crystal & space group & system & method & remark & result & lab value \\
\hline
tetragonal Fe$_{2}$PtNi & I4/mmm, #139 & same cell size and shape as Fe$_{2}$CoNi & PBEsol & - & ħω_p,c 5.421 eV; bulk resistivity × MFP, directional mean 8.105 10⁻¹⁶ Ω m²; bulk resistivity × MFP, basal plane 7.767 10⁻¹⁶ Ω m²; (ρλ)_c 8.875 10⁻¹⁶ Ω m² & - \\
rhombohedral ordered ZrSi$_{1.5}$Ge$_{0.5}$C$_{2}$ & R3m, #160 & - & LDA & - & heat of formation -0.05 eV atom⁻¹ & - \\
InAlO$_{3}$ & - & free-standing 2D crystal & HSE06 & - & calculated minimum vertical band gap 2.847 eV & - \\
tetragonal AgIn$_{3}$ & I4/mmm, #139 & (001) plane strained biaxially by +2%, remaining dimensions unchanged & PBEsol & - & mean nearest-neighbour distance 3.185 angstrom; d$_{min}$(Ag–first shell) 3.185 angstrom; maximum first-shell bond length around silver 3.246 angstrom & - \\
rhombohedral Tl$_{4}$As$_{3}$ & R$\bar{3}$m, #166 & - & PET-OMat-S (machine-learned potential) & - & atomic volume 27.6 A^3/atom & - \\
AgBiNb2O7 & I-4m2 & at 2.5 GPa & HSE06+D3(BJ)-ATM & - & calculated minimum vertical band gap 2.365 eV & - \\
monoclinic InBNSb & Cm, #8 & - & vdW-DF-cx & - & atomic volume 16.9 A^3/atom & - \\
rhombohedral YSc$_{4}$N$_{5}$ & R$\bar{3}$m, #166 & -4.5% isotropic strain within the (0001) plane & PBEsol & - & E$_{strained}$ − E$_{unstrained}$ 75.27 meV/atom; average in-plane stress (tensile positive) -23.99 GPa & - \\
rock-salt vanadium carbide & Fm$\bar{3}$m, #225 & - & WC & - & bulk modulus 326 GPa & - \\
monoclinic CuP$_{2}$VSe$_{6}$ & C2, #5 & - & MACE-MPA-0 (machine-learned potential) & doubtful: it includes the strain energy of another functional's geometry & heat of formation -0.25 eV atom⁻¹ & - \\
monoclinic HfGeSi$_{2}$O$_{8}$ & Pm, #6 & +1.5% isotropic strain within the (010) plane & PBEsol & - & conduction-band effective mass 0.56 mₑ & - \\
tetragonal Ba$_{3}$TiO$_{5}$ & I4/mcm, #140 & +1% isotropic strain within the (110) plane & vdW-DF2 & - & conduction-band effective mass 1.46 mₑ & - \\
orthorhombic ordered Zr$_{0.25}$Ti$_{0.75}$O$_{2}$ & Cmmm, #65 & (010) plane strained biaxially by -2.4%, remaining dimensions unchanged & PBE & - & harmonic average of the effective mass of holes over crystal directions 2.784 mₑ; E$_{strained}$ − E$_{unstrained}$ 26.77 meV/atom; average in-plane stress (tensile positive) -16.32 GPa & - \\
trigonal PbGe$_{2}$Se$_{3}$ & P$\bar{3}$m1, #164 & - & PET-MAD-S 1.6 (machine-learned potential) & - & atomic volume 24.8 A^3/atom & - \\
Cs$_{2}$O (caesium oxide) & - & free-standing 2D crystal & HSE06 & - & calculated minimum vertical band gap 1.977 eV & - \\
orthorhombic Ti$_{4}$VCN$_{4}$ & Immm, #71 & - & GFN1-xTB (tight binding) & without LO-TO splitting & highest phonon wavenumber at q = 0 (without LO–TO splitting) 622 cm⁻¹ & - \\
tetragonal Ti$_{5}$Se$_{4}$ & I4/m, #87 & +1.5% isotropic strain within the (001) plane & PET-MAD-S 1.6 (machine-learned potential) & - & atomic volume 18.6 A^3/atom & - \\
trigonal ZrTa$_{2}$B$_{3}$ & P$\bar{3}$m1, #164 & - & PBEsol & - & DOS within ~0.2 eV of E$_{F}$ 0.263 states/eV per atom & - \\
rhombohedral BaSrNBr & R3m, #160 & - & PBE & - & atomic volume 28.0 A^3/atom & - \\
tetragonal Ba$_{2}$ZrSnO$_{6}$ & P4/mmm, #123 & - & SevenNet-l3i5 (machine-learned potential) & - & atomic volume 15.0 A^3/atom & - \\
rhombohedral Ta$_{2}$CS & R$\bar{3}$m, #166 & -2.4% isotropic strain within the (10$\bar{1}$0) plane & PBEsol & without LO-TO splitting & highest phonon wavenumber at q = 0 (without LO–TO splitting) 752 cm⁻¹ & - \\
trigonal ScAlBN$_{3}$ & P3m1, #156 & same cell size and shape as GaAlBN$_{3}$ & PET-OMAD-S (machine-learned potential) & without LO-TO splitting & highest phonon wavenumber at q = 0 (without LO–TO splitting) 1115 cm⁻¹ & - \\
rhombohedral KCrSe$_{2}$ & R$\bar{3}$m, #166 & - & PBE & - & heat of formation -0.83 eV atom⁻¹ & - \\
hexagonal cadmium telluride & - & - & PBE & - & calculated band gap 0.65 eV & CdTe (P63mc): band gap = 1.47 eV (film, UV-Vis absorption) \\
monoclinic PtCoGeSi & Pm, #6 & +1.5% isotropic strain within the (100) plane & PBEsol & - & DOS within ~0.2 eV of E$_{F}$ 0.208 states/eV per atom; E$_{strained}$ − E$_{unstrained}$ 4.705 meV/atom; average in-plane stress (tensile positive) 3.887 GPa & - \\
hexagonal RbNiF$_{3}$ (rubidium nickel fluoride) & P6$_{3}$/mmc, #194 & - & PBE & - & maximum local spin moment 1.648 μB & - \\
orthorhombic Mg$_{4}$V$_{2}$O$_{7}$ & Cmce, #64 & - & r²SCAN & - & maximum local spin moment 1.760 μB & - \\
rhombohedral Sc$_{2}$RuBiO$_{6}$ & R3, #146 & - & MACE-MPA-0 (machine-learned potential) & - & atomic volume 12.9 A^3/atom & - \\
cubic Cu$_{3}$HgC & Pm$\bar{3}$m, #221 & - & PBE & - & atomic volume 12.9 A^3/atom & - \\
Pt3PdSi4 & Pm & +1.2% biaxial strain in the (100) plane & PBEsol & - & lattice constant a 5.515 angstrom; cell length b 3.609 angstrom; c-axis length 6.030 angstrom; ρ$_{calc}$ 11.12 g/cm³; mean nearest-neighbour distance 2.424 angstrom; d$_{min}$(Pd–first shell) 2.423 angstrom & - \\
monoclinic ordered Hf$_{0.5}$Zr$_{0.5}$Se$_{2}$ & P2$_{1}$/m, #11 & -3% uniaxial deformation along [100] & r²SCAN & - & harmonic average of the effective mass of holes over crystal directions 0.331 mₑ; E$_{strained}$ − E$_{unstrained}$ 5.625 meV/atom; uniaxial stress σ (positive in tension) -2.518 GPa & - \\
Ag1 F3 Mn1 & Pm$\bar{3}$m, no. 221 & - & r²SCAN & not the ground state; doubtful: it includes the strain energy of another functional's geometry & heat of formation -2.15 eV atom⁻¹ & - \\